compound, space group, case, theory, remark, result, experiment
ScSi (021), Cmcm, "outer planes as cut: Sc/Sc/Si/Si at depths of 0.0/0.2/1.3/1.8 Å, axes: 4.0 × 9.9 × 3.7 Å", r2SCAN+rVV10//rev-vdW-DF2, not checked against measurements, workfunction 3.24 eV, -
Rh₂Si (101), Pnma, "outer planes as cut: Rh/Rh/Rh/Si at depths of 0.0/0.2/0.4/0.7 Å, number 2 by rising energy of 2 such terminations, which differ deeper down, axes: 5.5 × 3.9 × 7.4 Å", r2SCAN+rVV10//rev-vdW-DF2, not checked against measurements, workfunction 4.76 eV, -
one layer of pseudomorphic Pd on Cu(111), -, -, RPBE, the added element's arrangement is assumed, workfunction 4.93 eV, -
AlCu (111), C2/m, "outer planes as cut: Cu2/Al/Al/Cu at depths of 0.0/0.3/0.4/1.1 Å, axes: 12.1 × 4.1 × 6.9 Å", optB88-vdW//rev-vdW-DF2, not checked against measurements, workfunction 4.63 eV, -
Ru(0001) surface alloy with 25 at.% Cu in the outermost layer, -, -, GGA-PBEsol, the added element's arrangement is assumed, workfunction 5.04 eV, -
NiAl, Pm-3m, "(2 -1 1) surface, unreconstructed, vicinal to Al-ended (100), second lowest-energy edge termination in PBEsol at midway chemical potentials, whose least coordinated atom is Ni with 8 neighbours, with 1 fewer Al atom per period than the crystal and its terraces would have", r2SCAN+rVV10 on rescaled PBEsol geometries, not checked against measurements, workfunction 4.50 eV, -
NTa (0001), P6̄m2, "WC-type structure, 17.3 Å slab, relaxed in the 1×1 cell, cut between atomic planes 1.44 Å apart, with Ta outermost on one side and N on the other", r²SCAN, r2SCAN probably overstates the clean faces' magnetism, workfunction (on the side cut with Ta outermost) 5.18 eV; workfunction (on the side cut with N outermost) 6.41 eV, -
RhSi (102), Pnma, "outer planes as cut: Rh/Rh/Si/Rh at depths of 0.0/0.5/1.1/1.4 Å, axes: 5.6 × 3.1 × 6.4 Å", RPBE//rev-vdW-DF2, not checked against measurements, workfunction 4.12 eV, -
Mo (320), Im3̄m, "unreconstructed, vicinal to (110)", RPBE on rescaled PBEsol geometries, not checked against measurements, workfunction 4.12 eV, Mo (Im-3m): work function = 4.36 eV
NiSi (100), Pnma, "outer planes as cut: Si/Si/Ni/Ni at depths of 0.0/0.7/1.6/1.7 Å, axes: 5.2 × 3.4 × 5.6 Å", RPBE//rev-vdW-DF2, not checked against measurements, workfunction 4.92 eV, NiSi (Pnma): work function = 4.84 eV (approximate value)
IrSi (111), Pnma, "outer planes as cut: Ir/Si/Ir/Si2 at depths of 0.0/0.8/1.1/1.2 Å, axes: 5.6 × 3.3 × 6.3 Å", r2SCAN+rVV10//rev-vdW-DF2, not checked against measurements, workfunction 4.92 eV, IrSi (Pnma): work function = 5.08 eV (photoemission in UHV)
Ta, Im3̄m, "(5 5 2̄) free surface, unreconstructed, vicinal to (110)", LDA on rescaled PBEsol geometries, not checked against measurements, workfunction 4.50 eV, -
PtSi (011), Pnma, "outer planes as cut: Si2/Pt2/Pt2/Si2 at depths of 0.0/0.9/1.2/2.1 Å, axes: 5.7 × 3.6 × 6.0 Å", optB88-vdW//rev-vdW-DF2, not checked against measurements, workfunction 5.10 eV, PtSi (Pnma): work function = 4.97 eV
CoSi₂ (110), -, "fluorite structure, unreconstructed, terrace ending in a whole Si-Co-Si layer, vicinal to (111), lowest-energy edge termination in PBEsol at midway chemical potentials, whose least coordinated atom is Co with 6 neighbours, stoichiometric", r2SCAN+rVV10 on rescaled PBEsol geometries, not checked against measurements, workfunction 5.05 eV, -
AlRh (110), Pm3̄m, -, optB88-vdW//rev-vdW-DF2, not checked against measurements, workfunction 5.04 eV, -
Ir (100), Fm3̄m, unreconstructed, LDA on rescaled PBEsol geometries, not checked against measurements, workfunction 5.90 eV, "Ir (fcc, Fm-3m): work function = 5.67 eV ((100) face, field emission retarding potential)"
Al₅W (101̄0), P6₃22, outer planes as cut: Al4/Al3W/Al3W/Al4 at depths of 0.0/1.4/2.8/4.2 Å, RPBE//rev-vdW-DF2, not checked against measurements, workfunction 3.73 eV, -
Al₂Cu (211), I4/mcm, "outer planes as cut: Al/Al/Al/Al at depths of 0.0/0.3/0.4/0.7 Å, axes: 6.0 × 6.0 × 4.9 Å", RPBE//rev-vdW-DF2, not checked against measurements, workfunction 4.08 eV, -
NiSi2, Fm-3m, "(311) surface, outer planes as cut: Ni/Si/Si/Ni at depths of 0.0/0.4/1.2/1.6 Å", optB88-vdW//rev-vdW-DF2, not checked against measurements, workfunction 4.64 eV, NiSi2 (Fm-3m): work function = 5.03 eV
TiN, Fm-3m, "(153) surface, unreconstructed, vicinal to N-ended (111), lowest-energy edge termination in PBEsol at midway chemical potentials, whose least coordinated atom is N with 3 neighbours, with 1 fewer N atom per period than the crystal and its terraces would have", GGA-PBEsol, not checked against measurements, workfunction 3.84 eV, TiN (Fm-3m): work function = 4.5 eV
Al3Ta, I4/mmm, "(103) surface, outer planes as cut: Ta/Al/Al/Al at depths of 0.0/0.6/1.1/1.7 Å, axes: 3.8 × 3.8 × 8.6 Å", optB88-vdW//rev-vdW-DF2, not checked against measurements, workfunction 4.05 eV, "Al3Ta (phase not stated): work function = 3 eV (1500 K, approximate)"
Rh, Fm3̄m, "(7 1̄ 1) free surface, unreconstructed, vicinal to (100)", RPBE on rescaled PBEsol geometries, not checked against measurements, workfunction 4.75 eV, -
Mo3Si, Pm-3n, "(100) surface, outer planes as cut: Mo2Si/Mo/Mo2Si/Mo at depths of 0.0/1.2/2.4/3.7 Å", optB88-vdW//rev-vdW-DF2, not checked against measurements, workfunction 4.85 eV, -
NbSi₂ (112̄1), P6₄22, outer planes as cut: NbSi/Si/NbSi2/NbSi at depths of 0.0/0.1/0.4/0.8 Å, RPBE//rev-vdW-DF2, not checked against measurements, workfunction 4.20 eV, NbSi2 (P6222): work function = 4.18 eV (298 K)